Relaxed structures from a DFT study of P on O's site in ZrO2 (Pca21)

They can include metastable forms and reference structures, such as a clean host or a free molecule. Learned potentials proposed many of the starting structures, and made any amorphous part.

A periodic cell (O63PZr32, charge +1), relaxed in r2SCAN with forces of up to 0.57 eV/Å left:
96
Lattice="10.5722 0 0 5.2861 -10.1442 0 5.2861 0 -10.1948" pbc="T T T"
Zr 13.364 -6.29 -10.193
O 19.828 -10.019 -9.028
O 9.258 -4.841 -8.952
O 6.712 -0.145 -8.964
O 14.654 -9.969 -8.918
O 17.284 -5.318 -8.904
O 12.018 -5.234 -8.892
O 14.651 -4.916 -8.904
O 11.938 -0.274 -8.937
O 16.64 -7.951 -8.384
O 5.963 -2.871 -8.383
O 13.908 -2.187 -8.395
O 13.853 -7.312 -8.35
O 11.223 -2.982 -8.305
O 8.606 -2.156 -8.33
O 8.96 -7.433 -8.194
P 10.584 -8.087 -8.085
Zr 7.687 -3.856 -7.663
Zr 10.405 -1.238 -7.652
Zr 5.118 -1.128 -7.684
Zr 13.138 -9.068 -7.592
Zr 18.246 -9.085 -7.644
Zr 15.687 -6.27 -7.638
Zr 13.118 -3.852 -7.626
Zr 10.435 -5.796 -7.528
O 9.126 -9.988 -6.382
O 14.469 -9.979 -6.38
O 6.49 -5.268 -6.376
O 14.444 -4.902 -6.36
O 6.569 -0.284 -6.371
O 11.787 -0.192 -6.39
O 11.855 -5.162 -6.27
O 9.103 -4.755 -6.314
O 4.578 -2.204 -5.865
O 7.244 -7.969 -5.827
O 12.583 -8.01 -5.776
O 15.166 -7.272 -5.821
O 7.21 -2.907 -5.805
O 12.511 -2.841 -5.811
O 9.888 -2.151 -5.762
O 9.917 -7.067 -5.618
Zr 10.74 -8.898 -5.201
Zr 16.032 -8.961 -5.09
Zr 8.089 -6.259 -5.08
Zr 13.389 -6.26 -5.071
Zr 5.446 -3.881 -5.099
Zr 8.071 -1.209 -5.093
Zr 13.401 -1.189 -5.09
Zr 10.745 -3.821 -4.998
O 14.619 -9.955 -3.858
O 11.992 -0.193 -3.854
O 9.364 -9.925 -3.85
O 6.704 -5.269 -3.808
O 12.013 -5.254 -3.778
O 9.349 -4.861 -3.778
O 14.645 -4.888 -3.816
O 6.689 -0.181 -3.844
O 11.28 -7.953 -3.278
O 13.933 -7.257 -3.269
O 5.999 -2.883 -3.266
O 3.368 -2.183 -3.271
O 8.634 -2.208 -3.267
O 5.984 -7.996 -3.247
O 8.6 -7.237 -3.217
O 11.308 -2.887 -3.224
Zr 7.798 -8.982 -2.58
Zr 13.026 -8.954 -2.601
Zr 5.136 -6.267 -2.559
Zr 10.399 -6.27 -2.562
Zr 5.134 -1.163 -2.588
Zr 10.391 -1.188 -2.604
Zr 7.764 -3.915 -2.543
Zr 13.08 -3.887 -2.537
O 14.43 -9.993 -1.359
O 9.165 -9.959 -1.281
O 6.501 -5.291 -1.254
O 11.808 -5.291 -1.26
O 3.875 -4.9 -1.283
O 1.27 -0.286 -1.34
O 6.514 -0.193 -1.293
O 9.145 -4.9 -1.247
O 4.534 -7.276 -0.755
O 7.191 -7.989 -0.725
O 12.518 -7.975 -0.706
O 9.856 -7.277 -0.704
O 1.96 -2.934 -0.675
O 7.208 -2.921 -0.708
O 4.586 -2.191 -0.721
O 9.863 -2.205 -0.748
Zr 5.415 -9.039 -0.217
Zr 13.36 -6.235 -0.066
Zr 8.08 -1.203 -0.057
Zr 10.734 -8.98 -0.024
Zr 5.452 -3.884 -0.03
Zr 10.72 -3.9 -0.015
Zr 2.811 -1.196 -0.019
